DFT results

Formula, Space group, System, Functional, Remark, Result, experimental value
LiNi₇, Fm3̄m, -, PET-OMat-S (machine-learned potential), -, G_H 84.72 GPa; isotropic Young's modulus in the Voigt–Reuss–Hill (VRH) scheme 218.1 GPa; single-crystal elastic constant C11 232.6 GPa; single-crystal elastic constant C12 139.8 GPa; single-crystal elastic constant C44 126.7 GPa; polycrystalline Poisson's ratio ν (Hill average) 0.287, -
Ba₃CdO₈Sn₂, Pm, -, r²SCAN, -, mean clamped-ion dielectric constant 4.052; orientationally averaged refractive index in the long-wavelength limit 2.013, -
ordered GeS₀.₂₅Te₀.₇₅, R3̄m, -, GGA-PBEsol, -, formation energy from the elements -0.12 eV atom⁻¹, -
scandium disilicide, P2₁/m, lattice fixed to that of TiSi₂, rev-vdW-DF2, -, density of states N(E) averaged over approximately E_F ± 0.2 eV 0.340 states/eV per atom, -
Ge₄IrRu, P4/mmm, -, BLYP, doubtful: it includes the strain energy of another functional's geometry, formation energy from the elements 0.02 eV atom⁻¹, -
MoVC2, P63/mmc, -, HSE, doubtful: it includes the strain energy of another functional's geometry, formation energy from the elements -0.21 eV atom⁻¹, -
GaTiZn, P6̄m2, -, SevenNet-l3i5 (machine-learned potential), -, G_H 34.06 GPa; isotropic Young's modulus in the Voigt–Reuss–Hill (VRH) scheme 93.29 GPa; single-crystal elastic constant C11 177.0 GPa; single-crystal elastic constant C12 115.3 GPa; single-crystal elastic constant C13 94.35 GPa; single-crystal elastic constant C33 132.9 GPa, -
SnSi7, Cmm2, -, GGA-PBEsol, -, cell volume per atom 22.8 A^3/atom, -
HgSTe₃Zn₃, P3m1, -, MACE-MPA-0 (machine-learned potential), -, formation energy from the elements -0.42 eV atom⁻¹, -
Co₂Mo, Fd3̄m, -, HSE, -, magnetic moment per atom 1.49 μB per atom, -
Mg₄S₂Se₂TeZn, Cm, -, DD-r²SCANH, -, calculated band gap 3.40 eV, -
AlIn₃PSb₃, R3m, lattice fixed to that of Ga₃AlPSb₃, GGA-PBEsol, -, density of states N(E) averaged over approximately E_F ± 0.2 eV 0.037 states/eV per atom, -
Al₂InSe₃, C2/m, -, PET-OMat-S+D3(BJ) (machine-learned potential), -, formation energy from the elements -0.58 eV atom⁻¹, -
rhombohedral BiFeO3, R3c, -3% biaxial strain in the (0001) plane, MACE-MPA-0 (machine-learned potential), without LO-TO splitting, highest optical phonon frequency at Γ 477 cm⁻¹, "unstrained BiFeO3 (R3c): highest zone-centre phonon = 598.84 cm⁻¹ (E mode, highest Raman-active mode)"
CdO₆Pb₂Te, Fm3̄m, -, mBEEF, -, cell volume per atom 14.3 A^3/atom, -
CuHfIr₂, P4/mmm, -, LDA, -, density of states N(E) averaged over approximately E_F ± 0.2 eV 0.769 states/eV per atom; avg. Fermi velocity v_F 3.256 10⁵ m/s; G_H 118.9 GPa; isotropic Young's modulus in the Voigt–Reuss–Hill (VRH) scheme 310.6 GPa; single-crystal elastic constant C11 389.8 GPa; single-crystal elastic constant C12 192.2 GPa, -
Cd₂HfO₄, Cmmm, -, GGA-PBEsol, -, m_e* 0.24 m_0, -
In4AlGaN6, Pm, "+2% uniaxial strain along [100], other dimensions held", r²SCAN, without LO-TO splitting, highest optical phonon frequency at Γ 667 cm⁻¹, -
In₃Pd₂, P3̄m1, uniaxially strained by -1.2% along [0001], r²SCAN, "doubtful: the k-mesh, or the interpolation on it, may be too coarse; without LO-TO splitting", highest optical phonon frequency at Γ 185 cm⁻¹, -
PbSiGe2, Pmm2, -, PET-OMat-S (machine-learned potential), "metallic, and in good metals electrons carry most of the heat; the lattice part leaves out scattering by electrons, so may be too high", softest optical mode frequency at q = 0 (negative if unstable) 53.28 cm⁻¹; direction-averaged lattice contribution to the thermal conductivity at room temperature 15.89 W/mK; isotropic average of the lattice thermal conductivity tensor at room temperature in the absence of isotopic disorder 16.62 W/mK, -
Au₂CuGa₃Sn₃Zr₃, P1̄, -2% (010) biaxial strain, PET-MAD-S 1.6 (machine-learned potential), without LO-TO splitting, highest optical phonon frequency at Γ 237 cm⁻¹, -
Al₃MgSr₂, Cm, -, GGA-PBEsol, -, formation energy from the elements -0.20 eV atom⁻¹, -
TeAsCl, P3m1, -, AFQMC, -, atomisation energy per atom 2.603 eV atom⁻¹, -
VPt, P4/mmm, +4.5% biaxial strain in the (100) plane, LDA, without LO-TO splitting, highest optical phonon frequency at Γ 170 cm⁻¹, -
Mo₃N₅Nb₂, P6̄m2, -, GGA-PBEsol, -, cell volume per atom 10.2 A^3/atom, -
tetragonal perovskite SRO, I4/mcm, -, GGA-PBEsol, -, density of states N(E) averaged over approximately E_F ± 0.2 eV 0.519 states/eV per atom; degree of spin polarisation around E_F -17.13 %; maximum local spin moment 0.965 Bohr magnetons, "SrRuO3 (Pnma): ordered moment = 1.4 μB (for Ru, neutron powder diffraction)"
AgGa₂LiS₄, I4̄2m, +2.4% (001) biaxial strain, HSE, -, softest optical mode frequency at q = 0 (negative if unstable) 64.27 cm⁻¹, -
AlGaO₆Y₂, P2₁/c, -, r²SCAN, -, m_e* 0.51 m_0, -
Na4BaAs2, R-3m, -, PET-MAD-S 1.6 (machine-learned potential), -, cell volume per atom 27.0 A^3/atom, -
ordered Ga₀.₈Al₀.₂P, I4̄, -, HISS, -, calculated band gap 2.56 eV, -
Sn₅Sr, P6/mmm, lattice fixed to that of SrIn₅, r²SCAN, -, density of states N(E) averaged over approximately E_F ± 0.2 eV 0.443 states/eV per atom, -
NbWSSe3, P3m1, "+1.6% biaxial strain in the (0001) plane, other dimensions held", r²SCAN+rVV10, -, density of states N(E) averaged over approximately E_F ± 0.2 eV 0.520 states/eV per atom, -